{"formula": "TiNiCuSi2", "sg": "I-4m2", "xc": "hybrid DFT (HSE06)", "remark": "without LO-TO splitting", "highest phonon wavenumber at q = 0 (without LO–TO splitting) [cm⁻¹]": 572}
{"formula": "Mg5NbO6", "sg": "C2/m", "xc": "vdW-DF2", "remark": "doubtful: a missing or small moment may come from starting with too little spin, or none", "average volume per atom [Å^3/atom]": 10.4}
{"formula": "Cu2ZnSiSSe3", "sg": "Cm", "case": "ε_biax = +0.8% in the (001) plane", "xc": "DFT (PBEsol)", "calculated Eg (direct) [eV]": 0.533}
{"formula": "CdP4", "sg": "P21/c", "xc": "r2SCAN+D4", "average volume per atom [Å^3/atom]": 20.4, "measured": "volume = 20.67 Å³/atom (diffraction)"}
{"formula": "Mg4CdZnO6", "sg": "P2/m", "xc": "DFT (r2SCAN)", "remark": "without LO-TO splitting", "highest phonon wavenumber at q = 0 (without LO–TO splitting) [cm⁻¹]": 629}
{"formula": "W2N", "sg": "P6_3/mmc", "case": "ε_biax = +0.8% in the (0001) plane", "xc": "DFT (r2SCAN)", "remark": "without LO-TO splitting", "highest phonon wavenumber at q = 0 (without LO–TO splitting) [cm⁻¹]": 565}
{"formula": "BeInAlSeS3", "sg": "P1", "xc": "hybrid DFT (HSE06)", "CBM effective mass [m_e]": 0.26}
{"formula": "Bi2OS2", "sg": "Cmc2_1", "xc": "DFT (r2SCAN)", "average volume per atom [Å^3/atom]": 22.7}
{"formula": "CdZr3N", "sg": "Pmmm", "case": "with the lattice vectors of MgZr3N", "xc": "GAM", "calculated band-gap energy [eV]": 0.00}
{"formula": "MgHfZrIn3", "sg": "I4/mmm", "xc": "DFT (r2SCAN)", "E_f [eV atom⁻¹]": -0.25}
{"formula": "Pd3Mg", "sg": "R-3m", "xc": "DFT (r2SCAN)", "average volume per atom [Å^3/atom]": 15.2}
{"formula": "YLiSTe", "sg": "R-3m", "xc": "hybrid DFT (HSE06)", "average volume per atom [Å^3/atom]": 24.9}
{"formula": "Ge3Si2C", "sg": "I-4m2", "case": "ε_biax = -0.5% in the (001) plane", "xc": "DFT-LDA", "D(E) averaged from about 0.2 eV below to about 0.2 eV above EF [states/eV per atom]": 0.040}
{"formula": "KRb3Li2Bi2", "sg": "Pm", "xc": "MACE-MPA-0 (machine-learned potential)", "transverse sound velocity vt of the polycrystalline aggregate [km s⁻¹]": 1.414, "Debye temperature from elastic constants [K]": 135.7}
{"formula": "CsNa4CuO2Se", "sg": "P4/mmm", "xc": "r2SCAN+D3(BJ)", "average volume per atom [Å^3/atom]": 23.0}
{"formula": "VFe2ZnN", "sg": "P4/mmm", "xc": "DFT (PBEsol)", "remark": "not the ground state", "total magnetic moment per atom [μB/atom]": 0.22}
{"formula": "Sr2AuN", "sg": "R-3m", "xc": "hybrid DFT (HSE06)", "calculated Eg (direct) [eV]": 1.332}
{"formula": "CaGaH5", "sg": "P2_1", "xc": "hybrid DFT (HSE06)", "remark": "without LO-TO splitting", "highest phonon wavenumber at q = 0 (without LO–TO splitting) [cm⁻¹]": 1949}
{"formula": "SrCa5O6", "sg": "C2/m", "case": "-1.5% biaxial strain in the (001) plane", "xc": "DFT (r2SCAN)", "static k value": 14.5}
{"formula": "K2InBiCl6", "sg": "R3", "case": "applied [11-20]–[0001] shear of +3.38%", "xc": "PET-MAD-S 1.6 (machine-learned potential)", "total energy per atom referenced to zero strain [meV per atom]": 1.019, "shear stress σs [GPa]": 0.270}
{"formula": "NbV5", "sg": "Cmmm", "xc": "DFT (r2SCAN)", "average volume per atom [Å^3/atom]": 14.1}
{"formula": "Cd2STe", "sg": "R-3m", "case": "at 2 GPa", "xc": "DFT-LDA", "D(E) averaged from about 0.2 eV below to about 0.2 eV above EF [states/eV per atom]": 0.261, "mean Fermi velocity ⟨vF⟩ [10⁵ m/s]": 5.668}
{"formula": "CrTiSi3C5", "sg": "P3m1", "case": "ε_biax = -0.5% in the (0001) plane", "xc": "DFT (PBEsol)", "calculated band-gap energy [eV]": 0.00}
{"formula": "Au2Sn3In", "sg": "P-6m2", "xc": "DFT (r2SCAN)", "density [g/cm3]": 9.770, "average nearest-neighbor distance ⟨dNN⟩ [Å]": 2.916, "a [Å]": 3.663, "unit cell dimension c [Å]": 12.65, "mean distance between the tin site and the 12 closest atoms [Å]": 3.397}
{"formula": "MgCdSSe", "sg": "P4/mmm", "xc": "PET-MAD-S 1.6 (machine-learned potential)", "average volume per atom [Å^3/atom]": 20.6}
{"formula": "IrRh", "sg": "P4/mmm", "xc": "optB86b-vdW", "average volume per atom [Å^3/atom]": 14.0}
{"formula": "ilmenite-type ZnSnO3", "sg": "R-3", "case": "+2.4% uniaxial strain parallel to [0001]", "xc": "hybrid DFT (HSE06)", "mean strain normal to the load axis [%]": -0.457}
{"formula": "monoclinic BaBiO3", "sg": "C2/m", "case": "ε_biax = -2% in the (001) plane", "xc": "SevenNet-l3i5 (machine-learned potential)", "total energy per atom referenced to zero strain [meV per atom]": 7.027, "average in-plane stress (tensile positive) [GPa]": -3.302}
{"formula": "Ga3GeCN3", "sg": "Pm", "case": "under 1.5 GPa", "xc": "r2SCAN+D3(BJ)-ATM", "lowest optical-branch frequency at the BZ center (negative for an imaginary mode) [cm⁻¹]": 142.8, "mean clamped-ion dielectric constant": 5.859, "isotropically averaged refractive index n(λ → ∞)": 2.420}
{"formula": "Ba2SrSnO", "sg": "P4/mmm", "xc": "PET-OMAD-S (machine-learned potential)", "average volume per atom [Å^3/atom]": 30.0}
{"formula": "AlSb", "sg": "P42/mnm", "case": "-0.5% uniaxial strain along [110]", "xc": "DFT (PBEsol)", "remark": "without LO-TO splitting", "highest phonon wavenumber at q = 0 (without LO–TO splitting) [cm⁻¹]": 329, "measured": "unstrained AlSb (F-43m): highest zone-centre phonon = 319 cm⁻¹ (infrared reststrahlen reflectivity)"}
{"formula": "Be3CdSe2Te2", "sg": "Fmm2", "xc": "DFT (r2SCAN)", "static k value": 9.3}